According to DFT (PBEsol), triclinic ZnGaAlSeTe₃ [P1] has a hole effective mass mh* harmonically averaged over directions of 0.259 mₑ, a shear modulus (VRH average) of 21.61 GPa, a Young's modulus (Voigt–Reuss–Hill average) of 53.93 GPa, a Poisson's ratio (Hill) of 0.248 and a longitudinal acoustic velocity (polycrystalline average) of 3.507 km/s.

According to HSE06 hybrid DFT, La4Al3GaO12 [P-1] (remark: without LO-TO splitting) has a highest phonon wavenumber at q = 0 (without LO–TO splitting) of 763 cm⁻¹.

At the DFT (PBEsol) level, Nb3Mo3RuRh [Pmm2] shows a lowest optical phonon frequency at Γ (imaginary shown as negative) of 59.34 cm⁻¹.

According to DFT (PBEsol), MgSc2Zr [P4/mmm] has a single-crystal elastic constant C13 of 46.77 GPa, a single-crystal elastic constant C33 of 77.68 GPa, a single-crystal elastic constant C44 of 52.39 GPa, a direction-averaged ωp of 3.265 eV, an intraband plasma frequency ωp (E ∥ ab) of 3.665 eV and a c-axis Drude plasma frequency of 2.263 eV.

According to HSE06@PBE, vacancy-ordered double perovskite Cs₂PtCl₆ [Fm-3m] (at 3 GPa) has a calculated smallest direct gap of 3.048 eV. Measurements on Cs2PtCl6 (Fm-3m) at ambient pressure find an optical gap of 2.16 eV (powder).

At the HSE06+D3(BJ) level, monoclinic CuF₃ [C2/m] (-1.6% biaxial strain in the (001) plane) shows a lowest optical phonon frequency at Γ (imaginary shown as negative) of 172.6 cm⁻¹.

According to HSE06 hybrid DFT, trigonal FrCu₃S₂ [P-3m1] has a calculated smallest direct gap of 2.904 eV.

At the r2SCAN meta-GGA level, monoclinic CdInGaSe₂Te₂ [C2] (+1.2% uniaxial strain along [001]) shows a lowest optical phonon frequency at Γ (imaginary shown as negative) of 49.37 cm⁻¹, an ε∞ (isotropic average) of 7.349 and a n_avg (long-wavelength limit, mean over directions) of 2.711.